| crystal | space group | case | functional | volume per atom [Å³/atom] | experiment |
|---|---|---|---|---|---|
| BaSr3Nb2Mo2O12 | P222 | - | r²SCAN | 13.2 | - |
| GdReO4I2 | I-4m2 | - | r²SCAN+rVV10 | 24.6 | - |
| IrPdPt7Pb | I4/mmm | - | r²SCAN | 15.9 | - |
| Li2YNiSi2 | Cmcm | - | PBE | 17.0 | - |
| TaIrB2 | Pnma | - | PBE | 11.1 | - |
| GdCuAs2 | P21/m | - | r²SCAN | 19.1 | - |
| AgBiTe2 (silver bismuth telluride) | P6_3mc | - | r²SCAN+rVV10 | 32.4 | AgBiTe2 (P-3m1): volume 29.89 Å³/atom (diffraction) |
| Y6NiCd2 | Immm | - | r²SCAN | 27.5 | - |
| FeB2 (iron diboride) | Pnma | non-spin-polarized | r²SCAN | 7.0 | FeB2 (P6/mmm): volume 8.12 Å³/atom (diffraction) |
| stishovite (silicon dioxide) | - | - | HSEsol | 7.6 | volume 7.77 Å³/atom (diffraction) |
| MnRhSi | P-62m | - | r²SCAN | 13.8 | - |
| Cs2TlLuF6 | Fm-3m | - | r²SCAN | 22.0 | - |
| AlPO4 (aluminium phosphate) | I-43m | - | r²SCAN | 20.9 | AlPO4 (P3121): volume 12.89 Å³/atom (diffraction) |
| SbICl2F6 | P2/c | - | r²SCAN+D4 | 19.3 | SbICl2F6 (Cmce): volume 21.09 Å³/atom (diffraction) |
| LiFeF4 | Pnc2 | - | r²SCAN+U | 10.7 | - |
| ScIr4InAs | P4/mmm | - | r²SCAN | 16.3 | - |